Computed values

We ran BLYP on Ca$_{2}$Pt$_{2}$Al (Immm, #71) and found that its formation energy is -1.23 eV per atom. When ZrNbO$_{4}$ (R$\bar{3}$m, #166) is calculated with LDA, the density of states within about 0.2 eV of the Fermi level is 1.032 states/eV per atom. We ran AM05 on Ca₂ScRuO₆ (#12) and found that its magnetic moment is 0.29 μB per atom. When Fe$_{5}$Pt$_{4}$Ni (Pmmm, #47) is calculated with PBEsol, the density of states within about 0.2 eV of the Fermi level is 0.648 states/eV per atom, the spin polarisation near the Fermi level is -35.07 % and the largest spin moment on one atom is 2.879 μB. We ran SevenNet-l3i5 (machine-learned potential) on Ni5AuIn2 (I4/mmm) (on the lattice of CoNi5In2) and found that its shear modulus (Hill average) is 61.46 GPa, its Young's modulus (Hill average) is 167.4 GPa, its elastic constant C11 is 327.8 GPa, its elastic constant C12 is 115.8 GPa, its elastic constant C13 is 172.2 GPa and its elastic constant C33 is 242.7 GPa. When Co5Pd2Ni (R3m) is calculated with PBEsol (remark: doubtful: the average over energy may be far from the value at the Fermi level itself, and can even change the other way), the density of states within about 0.2 eV of the Fermi level is 1.081 states/eV per atom. We ran MACE-MPA-0 (machine-learned potential) on LaCu$_{2}$As$_{2}$ (P$\bar{3}$m1, #164) (remark: without LO-TO splitting) and found that its highest zone-center phonon is 177 cm⁻¹. We ran GW (G0W0 from r2SCAN) on Pb$_{2}$ZrTiO$_{6}$ (PZT 50/50) (P4/mmm, #123) and found that its onset of strong absorption (10 per μm) is 4.216 eV, its reflectance at 589 nm is 18.99 %, its refractive index at 589 nm is 2.544, its extinction coefficient at 589 nm is 0.000, its refractive index at 193 nm is 2.405 and its extinction coefficient at 193 nm is 1.837. Experimentally, PbZr0.5Ti0.5O3 (alloy, P4mm) has a refractive index of 2.54 (film, ellipsometry at 633 nm). We ran HSE06 on CaPdSi$_{3}$ (Cmmm, #65) and found that its calculated band gap is 0.00 eV. We ran r²SCAN on Rb2CdSi (Cmcm) and found that its formation energy is -0.07 eV per atom. When ordered SrSe$_{0.25}$Te$_{0.75}$ (Cmmm, #65) is calculated with HSE06, the calculated smallest direct gap is 2.490 eV and the hole mass (harmonic mean over directions) is 0.379 m_e. We ran r²SCAN on LaFeO3 (Imma) (+0.8% biaxial strain in the (001) plane) and found that its longest distance from La to its first shell of neighbours is 3.215 Å and its strain normal to the (001) plane is -0.526 %. We ran PBEsol on AlTi$_{4}$W$_{5}$ (P4/mmm, #123) and found that its volume is 15.4 Å³ per atom. We ran LDA on Hf$_{2}$PtS$_{6}$ (P$\bar{3}$m1, #164) and found that its hole mass (harmonic mean over directions) is 0.956 m_e. We ran r2SCAN+SOC on Ni$_{2}$GeS$_{4}$ (Fd$\bar{3}$m, #227) (+3% biaxial strain parallel to (001), zero out-of-plane strain) and found that its density of states within about 0.4 eV of the Fermi level is 0.740 states/eV per atom, its energy relative to the unstrained cell is 17.50 meV/atom and its mean in-plane stress, positive in tension is 5.173 GPa. When HfWTi$_{3}$C$_{5}$ (R3m, #160) (external pressure of 4 GPa) is calculated with LAK, the density of states within about 0.2 eV of the Fermi level is 0.197 states/eV per atom. We ran MS2 on L12 PdCu$_{3}$ and found that its density of states within about 0.2 eV of the Fermi level is 0.395 states/eV per atom and its mean Fermi velocity is 6.732 10⁵ m/s. When Cu$_{6}$NAsBi$_{2}$ (Fm$\bar{3}$m, #225) is calculated with r²SCAN, the formation energy is 0.38 eV per atom. When CaRh3Sn2 (P6/mmm) (on the lattice of CaRh3Ge2) is calculated with WC (remark: doubtful), the density of states within about 0.2 eV of the Fermi level is 0.262 states/eV per atom. We ran PBEsol+DMFT on infinite-layer YNiO$_{2}$ (P4/mmm, #123) and found that its largest lasting moment of a d shell in the paramagnet is 0.735 μB, its largest instantaneous moment of a d shell is 1.071 μB and its mass enhancement of the quasiparticles is 9.786. When CaAg$_{6}$Sn$_{2}$ (P4/mmm, #123) is calculated with r²SCAN, the formation energy is -0.14 eV per atom. When Mg$_{4}$CuGa (I422, #97) is calculated with HSE06 (remark: doubtful: it includes the strain energy of another functional's geometry), the formation energy is -0.12 eV per atom. We ran HSE06+D3 on C$_{2}$HgN$_{2}$Se$_{2}$ (C2/m, #12) and found that its shortest distance from C to its first shell of neighbours is 1.163 Å and its longest distance from C to its first shell of neighbours is 1.163 Å. We ran DD-RSH-CAM on AlPSnS (P3m1) and found that its calculated band gap is 1.74 eV. When SrPdIrAl$_{5}$ (Imm2, #44) is calculated with PET-OMat-S (machine-learned potential), the shear modulus (Hill average) is 38.04 GPa, the Young's modulus (Hill average) is 97.68 GPa, the Poisson's ratio (Hill average) is 0.284, the longitudinal speed of sound in a polycrystal is 4.727 km/s, the transverse speed of sound in a polycrystal is 2.597 km/s and the elastic Debye temperature is 322.0 K. When Cu$_{4}$AlInS$_{6}$ (Cm, #8) (+2% strain along [001], no Poisson relaxation) is calculated with rev-vdW-DF2, the density of states within about 0.4 eV of the Fermi level is 0.542 states/eV per atom. When Sc$_{4}$IrAu$_{2}$Zn (R$\bar{3}$m, #166) is calculated with BEEF-vdW, the formation energy is -0.72 eV per atom. When Hf$_{6}$NiGa$_{2}$ (P$\bar{6}$2m, #189) (uniaxial [0001] strain of -1%) is calculated with PBEsol (remark: doubtful), the energy relative to the unstrained cell is 0.992 meV/atom. We ran r2SCAN+rVV10 on Sn$_{2}$Te$_{3}$ (R$\bar{3}$m, #166) (+3% biaxial strain parallel to (0001), zero out-of-plane strain) (remark: doubtful: it relaxed to a cell whose proportions differ from the given one's by over 8%) and found that its density of states within about 0.2 eV of the Fermi level is 0.205 states/eV per atom, its energy relative to the unstrained cell is 17.12 meV/atom and its mean in-plane stress, positive in tension is 2.552 GPa. We ran r²SCAN on Rh$_{5}$Ag$_{3}$ (Pmm2, #25) (cell parameters taken from Co$_{5}$Ag$_{3}$) (remark: doubtful) and found that its density of states within about 0.2 eV of the Fermi level is 1.144 states/eV per atom. When CaHfN$_{2}$ (R$\bar{3}$m, #166) (ordered P2/m structure) is calculated with PBEsol, the energy relative to the R-3m order is -0.001 meV/atom. We ran r²SCAN on Sr$_{4}$Rh$_{2}$Au$_{2}$CN (I4/mmm, #139) and found that its formation energy is -0.62 eV per atom.